crystal  space group  system  experiment  theory  remark  result
Cu2SO4  Fddd  neutral S-on-Cu antisite, 28-atom cell  -  r2SCAN+D3(BJ)  -  net spin moment of the cell 1 μB; largest spin moment on one atom 0.394 μB
distrontium silicide  Pnma, no. 62  (010) surface, 5.1-Å-thick slab  -  PBEsol  -  mean distance to the nearest neighbour 3.033 Å; distance between the film's outermost nuclei 2.839 Å; shortest distance between two atoms 3.033 Å
AlIn3Ga2Se4S2  Cm, no. 8  -  -  PBE+D3(BJ)  -  volume 25.9 Å³ per atom
InGaSe3  R3m, no. 160  -  -  MACE-MPA-0 (machine-learned potential)  doubtful: it includes the strain energy of another functional's geometry  formation energy -0.52 eV per atom
GeSi3C3Sn  P3m1, no. 156  neutral Si(C) defect (site 3 of 3), 32 atoms per supercell  -  PBEsol  -  density of states within about 0.4 eV of the Fermi level 0.146 states/eV per atom
TiTa3Nb2C3  Cm, no. 8  neutral Vac(Ta) defect (site 3 of 3), 27 atoms per supercell  -  r2SCAN  -  mean outward shift of the defect site's first shell of neighbours 0.095 Å; largest shift of a host atom 0.106 Å
MgCdSSe  P3m1, no. 156  (11-20) surface, 16.7-Å-thick slab  -  PBE+D3(BJ)  -  surface energy 0.60 J/m²
Hg2Ba4CoCuO8  I4/mmm  -  -  WC  -  density of states within about 0.4 eV of the Fermi level 0.353 states/eV per atom; spin polarisation near the Fermi level -67.50 %; largest spin moment on one atom 1.549 μB
antifluorite lithium telluride  Fm-3m, no. 225  As(Te) defect, doped with 6.25% arsenic  -  PBEsol  -  computed widest gap near the Fermi level 2.158 eV; computed gap between filled and empty levels 0.000 eV
Ce4IrRuFe2Si4  I-42m, no. 121  -  -  r2SCAN  doubtful: it includes the strain energy of another functional's geometry  formation energy -0.67 eV per atom
TiCoSi4  Amm2, no. 38  (010) surface, 6.9-Å-thick slab  -  r2SCAN+rVV10  -  density of states within about 0.2 eV of the Fermi level 0.380 states/eV per atom
MgZnO2  R3m, no. 160  (11-20) surface, 8.1-Å-thick slab  -  HSE06  -  ionization potential 6.60 eV
Ag3In  P-6m2, no. 187  (11-20) surface, 9.2-Å-thick slab  -  LDA (VWN)  doubtful: it includes the strain energy of another functional's geometry  surface energy 0.84 J/m²
zirconium(IV) sulfide  -  neutral Vac(S) defect in a sheet, 36 atoms per supercell  -  PW91  doubtful  net spin moment of the cell 0.032 μB
SnGeSeS3  Pm, no. 6  -  -  PBE+D3(BJ)  -  mean electron effective mass 0.47 electron masses
In4P3As  P1, no. 1  Pb(In) defect (site 1 of 4), 1 of 16 replaced  -  PBEsol  doubtful  substitution energy 1.31 eV
ThPt2  Fd-3m, no. 227  neutral Vac(Pt) defect, in the platinum-rich limit, using a cell of 24 atoms  -  r2SCAN  -  formation energy 2.67 eV
WSSe  Pm  -  WSSe (P3m1): optical gap 1.84 eV (film, 1 layer, photoluminescence band centre)  B3LYP  -  computed widest gap near the Fermi level 1.874 eV; computed gap between filled and empty levels 1.874 eV
GeSi2N4  R3m  -  -  GFN1-xTB (tight binding)  -  computed widest gap near the Fermi level 2.732 eV; computed gap between filled and empty levels 2.732 eV
GePbSi2C3Sn  Cm  -  -  PBEsol  -  mean distance from Si to its 3 nearest neighbours 1.950 Å; mean distance from Pb to its 3 nearest neighbours 2.332 Å
Sc3CdAg2Sn3  Amm2, no. 38  -  -  r2SCAN  doubtful  density of states within about 0.4 eV of the Fermi level 0.439 states/eV per atom
BiSbTe3  R3m  sheet, 1 layer  -  HSE06@PBE  -  computed band gap 1.22 eV
HfZrN2  P4/mmm  Ti substituting for Zr, 1 in 8  -  PBE  -  lattice constant a 3.215 Å; lattice constant c 4.548 Å; mean distance from the doped site to its 6 nearest neighbours 2.229 Å; change in volume per atom -1.178 %
Mg3AsP  Cmme, no. 67  -  -  rSCAN  -  volume 22.4 Å³ per atom